With DFT (PBEsol), we obtain for hexagonal Co2OS (space group P-6m2) (at 5 gigapascals) a mean Fermi velocity of 1.941 10⁵ m/s.
Calculations on chalcopyrite CGSe (at 4 gigapascals) with DFT (PBEsol) yield a lattice constant a of 5.499 Å, a lattice constant c of 10.94 Å, a density of 5.849 g/cm³, a mean distance to the nearest neighbour of 2.362 Å, a shortest distance from Ga to its first shell of neighbours of 2.408 Å and a longest distance from Ga to its first shell of neighbours of 2.408 Å. As measured, CuGaSe2 (chalcopyrite, I-42d) at ambient pressure has a = 5.618, c = 11.01 Å (298 K) and a density of 5.56 g/cm³.
With PET-OMat-S (machine-learned potential), we obtain for MnFePt6 (space group Fm-3m) a formation energy of -0.29 eV per atom.
With GW (G₀W₀@PBEsol), we obtain for wurtzite magnesium telluride (space group P6_3mc) (under biaxial strain of -2.4% in the (0001) plane) a calculated smallest direct gap of 3.670 eV. When unstrained MgTe (β, wurtzite, P63mc) is measured, the band gap is 3.49 eV (direct).
With rev-vdW-DF2, we obtain for trigonal Al3B3N5P (space group P3m1) a mean electron effective mass of 0.11 electron masses.
With DFT (PBEsol), we obtain for a 2D sheet of ordered Hf0.75Ti0.25S2 (biaxially strained in plane by -2%) a mean distance to the nearest neighbour of 2.465 Å, a height between the outermost atoms of 3.019 Å, a shortest distance from Hf to its first shell of neighbours of 2.484 Å and a longest distance from Hf to its first shell of neighbours of 2.525 Å.
Calculations on tetragonal GaSb (gallium(III) antimonide) (space group I-4m2) ([110] axis strained uniaxially by -0.75%) with DFT (PBEsol) yield a lattice constant a of 5.440 Å, a lattice constant c of 3.073 Å, a density of 6.992 g/cm³, a mean distance to the nearest neighbour of 2.827 Å, a shortest distance from Sb to its first shell of neighbours of 2.827 Å and a longest distance from Sb to its first shell of neighbours of 3.073 Å. As measured, unstrained GaSb (sphalerite, F-43m) has a density of 5.619 g/cm³.
Calculations on LuZn3PAs2 (space group P-6m2) with PET-MAD-S 1.6 (machine-learned potential) yield a formation energy of -0.50 eV per atom.
Calculations on tetragonal BaAl4 (space group I4/mmm) ([001] axis strained uniaxially by +1.5%) with revPBE+SOC yield a density of states within about 0.2 eV of the Fermi level of 0.271 states/eV per atom.
Calculations on tetragonal HfVN2 (space group P4/mmm) with MACE-MPA-0 (machine-learned potential) yield a volume of 10.5 Å³ per atom.
Calculations on tetragonal Zr4CoHg (space group I422) with DFT (PBE) yield a volume of 20.4 Å³ per atom.
Calculations on LuAuGe (space group P63mc) with DFT (PBE) yield a lattice constant a of 4.448 Å, a lattice constant c of 7.170 Å, a density of 12.02 g/cm³ and a mean distance to the nearest neighbour of 2.751 Å. As measured, LuAuGe (P63mc) has a = 4.378, c = 7.114 Å (diffraction).